First-principles data

Task: estimate the HISS result for a neutral V-on-Ga antisite in VCuGa2 in P4/mmm (32-atom cell).
Answer: density of states N(E) averaged over approximately EF ± 0.4 eV 0.237 states/eV per atom

Task: estimate the PBEsol result for Ni(W) (site 2 of 2) in gamma-WO₃ (1 in every 8 substituted).
Answer: energy of substitution 10.84 eV

Q: What does r²SCAN+D3(BJ)-ATM give for ZnMgCd₂Y₄As₄O₄ in No. 121?
A: The effective mass of electrons is 1.03 m_e.

Q: What does HSE06 give for Cu₃Ag₃RuCo in No. 10 (remark: doubtful: it includes the strain energy of another functional's geometry)?
A: The formation energy from the elements is 0.23 eV/atom.

Task: estimate the PBEsol result for Ag(Sr) in SnSr₂O₄ in No. 138 (1 in every 8 substituted).
Answer: calculated largest eigenvalue gap in the neighborhood of the Fermi level 1.829 eV and calculated occupied-unoccupied gap 0.000 eV
As measured, undoped SnSr2O4 (Cmce) has an optical gap of 4.6 eV (roughly, at an unstated temperature, by optical absorption).

Task: estimate the PBEsol result for a neutral Zr-on-Se antisite (4-fold site) in ScZr4Se8 in R-3m (26-atom cell).
Answer: density of states N(E) averaged over approximately EF ± 0.4 eV 0.489 states/eV per atom

Task: estimate the HSE06 result for Al₄GaAs₂Sb₃ (100) in No. 119 (t_film = 6.3 Å).
Answer: calculated band gap Eg 0.48 eV

Q: What does MS0 give for Si(Zn) in monoclinic WZnO₄ (1 in every 4 substituted)?
A: The cell spin magnetic moment is 2 μ_B and the maximum local spin moment is 0.678 μ_B.

Q: What does r2SCAN give for SnAuPd₄Cu₂ in No. 38?
A: The mean nearest-neighbour (NN) distance of palladium for a coordination number of 12 is 2.778 Å.

Task: estimate the HSE06 result for VO₂ in No. 61.
Answer: total magnetic moment per atom 0.33 μ_B/atom

Q: What does MEAM (force field) give for PdV₄ in No. 69 (remark: without LO-TO splitting)?
A: The highest optical phonon frequency at Γ is 264 cm⁻¹.

Q: What does PBEsol give for Ag8CuSn2 in C2/m?
A: The mean atomic volume is 17.2 Å^3/atom.

Task: estimate the PBEsol result for Na₅Cl₄Br (010) in No. 12 (t_film = 4.0 Å).
Answer: VBM depth below vacuum 6.36 eV

Q: What does PBEsol give for La₅Mg₆Sr in No. 71 (remark: without LO-TO splitting)?
A: The highest optical phonon frequency at Γ is 201 cm⁻¹.

Task: estimate the SevenNet-0 (machine-learned potential) result for a neutral Zn-on-Mg antisite in MgZnSnO4 in Imma (28-atom cell, from the pure elements).
Answer: formation enthalpy 2.51 eV

Q: What does r²SCAN+rVV10 give for InZnCa in No. 189?
A: The mean atomic volume is 23.5 Å^3/atom.